Simulation summary

rock-salt CaS in Fm-3m was studied in LDA, where its volume equals 22 Å³ per atom. As measured, it has a volume of 23.03 Å³/atom (diffraction).
Within LDA, AlNbRu2 in P4/mmm, No. 123 is found to have a volume of 14 Å³ per atom. In the lab, AlNbRu2 (Fm-3m) shows a volume of 14.43 Å³/atom (diffraction).
HfSiC2 in P3m1, No. 156 (-0.8% [1-100] uniaxial strain) was studied in PBE, where its volume equals 13 Å³ per atom.
Within MS2, MgZn2O3 in I4/mmm (-0.75% uniaxial strain along [001]) is found to have a volume of 10 Å³ per atom.
rhombohedral NaN3 was studied in PBEsol, where its volume equals 15 Å³ per atom.
Within LDA, LuRh3B in Pm-3m, No. 221 is found to have a volume of 14 Å³ per atom. As measured, it has a volume of 13.99 Å³/atom (diffraction).
wurtzite MgTe in P63mc was studied in SCAN, where its volume equals 34 Å³ per atom. In experiments on MgTe (P63mc), the volume is 33.00 Å³/atom (diffraction).
Within PBEsol, Mo2CAl in P-6m2, No. 187 is found to have a volume of 13 Å³ per atom.
Within PBE, hexagonal diamond Si in P63/mmc is found to have a volume of 20 Å³ per atom. In experiments on Si (Fd-3m), the volume is 20.02 Å³/atom (diffraction).
Within r2SCAN, TaC in P-62m, No. 189 is found to have a volume of 12 Å³ per atom. Experimentally, TaC (Fm-3m) has a volume of 11.04 Å³/atom (diffraction).
hcp Hf in P63/mmc (-1% biaxial strain in the (0001) plane) was studied in AM05, where its volume equals 21 Å³ per atom. In the lab, unstrained Hf (P63/mmc) shows a volume of 22.38 Å³/atom (diffraction).
Within MACE-MPA-0 (machine-learned potential), NaCl-type ScAs (at p = 2 GPa) is found to have a volume of 20 Å³ per atom. In experiments on ScAs (Fm-3m) at ambient pressure, the volume is 20.39 Å³/atom (diffraction).
Within r2SCAN, L12 Pt3In in Pm-3m, No. 221 is found to have a volume of 16 Å³ per atom. When it is measured, the volume is 15.86 Å³/atom (diffraction).
Within PBEsol, Sr3NBi in Pm-3m is found to have a volume of 28 Å³ per atom.
rock-salt ZrC in Fm-3m was studied in r2SCAN, where its volume equals 13 Å³ per atom. When it is measured, the volume is 12.98 Å³/atom (298 K, diffraction).
Sr2ZnN2 in I4/mmm, No. 139 was studied in r2SCAN, where its volume equals 19 Å³ per atom. In experiments on Sr2ZnN2 (I4/mmm), the volume is 19.24 Å³/atom (diffraction).